KGe5P7 [P2/m]
functional: r2SCAN+rVV10
weighted surface energy of the Wulff shape: 0.28 J/m^2
relative area of the most exposed facet family in the Wulff construction: 38 %
flatness of the equilibrium crystal shape: 1.27
degree of elongation of the equilibrium particle shape: 3.79
equilibrium morphology sphericity: 0.71
formation energy ΔE_f for a 5 nm crystallite: -0.042 eV/atom

RuOsS4 [P21/c], (010)-oriented surface, against: TiO2
functional: HSE06, with the vacuum from r2SCAN+rVV10
ionization energy I from DFT-HSE06: 5.53 eV
E_vac − E_C (HSE06): 4.50 eV

Sr4Cu(AsO4)3 [I-42d]
functional: DFT (r2SCAN)
electronic contribution to the dielectric constant from r2SCAN: 3.04

Pb7LaGdTh7Cl48 [P3]
functional: r2SCAN+rVV10
shear modulus μ: 8 GPa
modulus of elasticity in tension: 21 GPa

Ag8CdIn7Te8S7I [P1]
functional: HSEsol
mean atomic volume: 29 Å3/atom

manganese orthosilicate olivine
functional: hybrid DFT (HSE06)
theoretical minimum vertical gap between the valence and conduction bands: 3.78 eV
density: 4.13 g/cc
formation energy with respect to competing phases: -25 meV/atom
experimental value: density 4.11 g/cm³ (tephroite)

Ni6RuZn [I41/amd], (102)-oriented surface
functional: DFT (r2SCAN)
vacuum work function: 5.0 eV

Ga31ZrO48 [Cm]
functional: DFT (r2SCAN)
formation enthalpy: -2.1 eV/atom

silicon monoselenide (SiSe) [Cmc21]
functional: hybrid DFT (HSE06)
theoretical minimum vertical gap between the valence and conduction bands: 1.14 eV

Cu2GaAlS4 [I-4], (102)-oriented surface
functional: DFT (r2SCAN)
surface energy σ: 0.7 J/m^2

Pb5Hf4ZrO15 [R3c]
functional: DFT (r2SCAN)
density: 9.66 g/cc
formation energy with respect to competing phases: 22 meV/atom
energy of cohesion: 6.26 eV/atom

LuGaZrSn4O13 [C2/m]
functional: hybrid DFT (HSE06)
total magnetic moment per atom: 0.0 μB per atom

LaCuAs2 [P4/nmm]
functional: r2SCAN+rVV10
mean atomic volume: 21 Å3/atom

Na2Tb3Mg2Zr2B8 [P-3m1]
functional: DFT (r2SCAN)
remark: 4f moments left out
total magnetic moment per atom: 0.0 μB per atom

copper metavanadate (CuV2O6) [Pbcn]
functional: DFT (r2SCAN)
theoretical band gap E_g: 1.5 eV

HZO (HfZrO4) [Cmmm]
functional: DFT (r2SCAN)
shear modulus μ: 103 GPa
modulus of elasticity in tension: 268 GPa

Li3Ca2PN4 [P21], (110)-oriented surface
functional: DFT (r2SCAN)
remark: may be polar
surface energy σ: 1.2 J/m^2

Ti12Tl5C8 [P-6m2]
functional: DFT (r2SCAN)
shear modulus μ: 100 GPa
modulus of elasticity in tension: 245 GPa

Na3PtAg2Sn3 [P-62m]
functional: DFT (r2SCAN)
formation enthalpy: -0.3 eV/atom

Cs2SnTeSe2 [C2/m]
functional: hybrid DFT (HSE06)
theoretical band gap E_g: 2.3 eV

Ca2SbN3 [C2/m]
functional: r2SCAN+rVV10
compression modulus: 142 GPa

BeCdGe2As4 [Pc], (110)-oriented surface
functional: DFT (r2SCAN)
remark: may be polar
surface energy σ: 0.6 J/m^2

Zr8Ru2N5 [P4/mmm]
functional: DFT (r2SCAN)
compression modulus: 217 GPa

stishovite (SiO2) [P42/mnm]
functional: r2SCAN0
theoretical minimum vertical gap between the valence and conduction bands: 9.49 eV
density: 4.36 g/cc
formation energy with respect to competing phases: 136 meV/atom
experimental value: optical gap 8.75 eV (single crystal, 290 K, optical absorption threshold), density 4.29 g/cm³ (stishovite, quenched, zero pressure)

Ti2TaC2N [P-3m1], (01-12)-oriented surface
functional: DFT (r2SCAN)
vacuum work function: 3.3 eV

NaCd2Ta2N5 [Cmc21]
functional: DFT (r2SCAN)
shear modulus μ: 39 GPa
modulus of elasticity in tension: 105 GPa

Cu16In8Al7SbS32 [P-4]
functional: r2SCANh
total magnetic moment per atom: 0.0 μB per atom

Zr3CoAs2 [Pnma]
functional: DFT (r2SCAN)
total magnetic moment per atom: 0.0 μB per atom

MgB2N2 [R-3m], H_{i}
functional: DFT (r2SCAN)
binding energy of an extra hydrogen atom to the host lattice: -3.00 eV
relaxation volume of one H interstitial: 5.7 Å^3
ΔM_tot of the cell on adding one H atom: 1 μ_B

BaTh3RuS3 [P4/mmm]
functional: r2SCAN+rVV10
mean atomic volume: 26 Å3/atom

silicon sesquioxide (Si2O3) [R-3c]
functional: hybrid DFT (HSE06)
theoretical minimum vertical gap between the valence and conduction bands: 5.75 eV

PaPd6Bi [P4/mmm]
functional: DFT (r2SCAN)
formation enthalpy: -0.5 eV/atom